| compound | symmetry | case | functional | remark | result | observed |
|---|---|---|---|---|---|---|
| Al2FeLaO6 | P4/mmm | - | r2SCAN | not the ground state | average volume per atom 10.1 Å³ per atom | - |
| GaFeInF6 | C2 | - | rMS-RPBEl | - | magnetization M 0.44 μB per atom | - |
| PbFeBa2O6 | Fm-3m | pressure: 3 GPa | HSE12s | not the ground state | magnetization M 0.40 μB per atom | - |
| stannite CdCu2SiTe4 | - | biaxially strained by -4.5% in the (100) plane | HLE16 | - | theoretical minimum vertical band gap 0.928 eV | - |
| LaGaO3 | Imma | - | HSEsol | - | theoretical band-gap energy 5.28 eV | LaGaO3 (Pnma): band gap = 4.4 eV |
| CoLaGe | P4/nmm | biaxially strained by -1.5% in the (001) plane | SevenNet-l3i5 (machine-learned potential) | - | strain energy Es 2.782 meV atom⁻¹; avg. in-plane stress (+ = tension) -1.416 GPa | - |
| BeHg3S4 | P-43m | at 0.5 GPa | rSCAN | - | electron effective mass m* 0.12 mₑ | - |
| HP1-SiS2 | - | - | BLYP+D3 | - | directionally averaged hole effective mass (harmonic mean) 1.673 mₑ | - |
| Mg2SrO3 | Immm | - | mBJ | - | directionally averaged hole effective mass (harmonic mean) 1.125 mₑ | - |
| BiAg4 | C2/m | - | r2SCAN | - | mass density 10.70 g/cm^3; ⟨dNN⟩ 2.932 Å; unit-cell edge length a 9.608 Å; b lattice parameter 4.229 Å; c 6.835 Å; interaxial angle β in the conventional cell 134.3 ° | - |
| C8H20Cl4Se2Sn | P2_1/c | pressure: 2 GPa | SG4 | - | directionally averaged hole effective mass (harmonic mean) 2.498 mₑ | - |
| Ge2SnO4 | C2/m | - | OFR2 | - | directionally averaged hole effective mass (harmonic mean) 1.042 mₑ | - |
| Sc4CdCu2Zn | R-3m | +0.75% biaxial strain in the (0001) plane | BEEF-vdW | - | electronic DOS in a window of about ±0.2 eV centered on the Fermi energy 0.962 states/eV per atom | - |
| BeCuSe2 | I-42d | - | PET-OMat-S (machine-learned potential) | - | lowest optical phonon frequency at Γ (imaginary shown as negative) 77.86 cm-1 | - |
| C13H6S12 | P-1 | pressure: 0.5 GPa | HSE06+D3 | - | maximum first-shell S–neighbour separation r_max 1.823 Å; change in cell volume -5.145 % | - |
| AgY4Mg3 | P4/mmm | at the lattice parameters of Mg3La4Ag | r2SCAN | - | electronic DOS in a window of about ±0.2 eV centered on the Fermi energy 0.981 states/eV per atom | - |
| RbCsAg2Te2 | P-3m1 | - | PET-MAD-S 1.6 (machine-learned potential) | - | lowest optical phonon frequency at Γ (imaginary shown as negative) 35.87 cm-1 | - |
| ZnNiC6N6 | Fm-3m | - | r2SCAN | - | average volume per atom 19.4 Å³ per atom | - |
| high-temperature hexagonal Al2BaO4 | - | +2.4% (0001) biaxial strain, out-of-plane dimension fixed | r2SCAN | - | strain energy Es 10.17 meV atom⁻¹; avg. in-plane stress (+ = tension) 4.712 GPa | - |
| C6H12N4O8Ge | P-1 | - | r2SCAN+D3(BJ) | - | average volume per atom 10.0 Å³ per atom | - |
| PdTe5 | C2/m | - | HSE06 | - | electronic DOS in a window of about ±0.2 eV centered on the Fermi energy 0.086 states/eV per atom | - |
| PtCoRhTa | Pmmm | under uniaxial strain of +1% in the [001] direction | SevenNet-0 (machine-learned potential) | - | average volume per atom 14.5 Å³ per atom | - |
| C10H14N4NiO10 | P-1 | pressure: 6 GPa | rVV10 | doubtful | directionally averaged hole effective mass (harmonic mean) 8.203 mₑ | - |
| BiAlO3 | C2/m | at the lattice parameters of ScBiO3 | N12 | - | theoretical band-gap energy 2.83 eV | - |
| Sc6AsP2Sb3 | C2/m | - | HSE12s+SOC | - | theoretical band-gap energy 0.00 eV | - |
| CdPb4S2Se3 | R-3m | - | HSE06 | - | Debye characteristic temperature from elastic data 193.9 K | - |
| AuRb2Cs3SbAs | R3m | - | DD-RSH-CAM | - | theoretical band-gap energy 1.57 eV | - |
| YbI2 | Pnma | at the lattice parameters of EuI2 | MGGAC | 4f levels left out | directionally averaged hole effective mass (harmonic mean) 0.897 mₑ | - |
| MnHgMg2Te4 | P3m1 | - | SevenNet-0 (machine-learned potential) | not the ground state | E_form -0.52 eV/atom | - |
| BiTh | R-3m | - | SOGGA11 | - | lowest optical phonon frequency at Γ (imaginary shown as negative) 42.39 cm-1 | - |
| C3H6N10O3 | P1 | at 4 GPa | r2SCAN+D3(BJ) | - | directionally averaged hole effective mass (harmonic mean) 1.761 mₑ | - |
| Nb2Hf2B3 | C2/m | biaxially strained by +2% in the (001) plane | r2SCAN | - | unit-cell edge length a 11.14 Å; b lattice parameter 3.466 Å; c 5.589 Å; mass density 9.047 g/cm^3; ⟨dNN⟩ 2.290 Å; shortest center-to-vertex distance in the B coordination polyhedron 2.251 Å | - |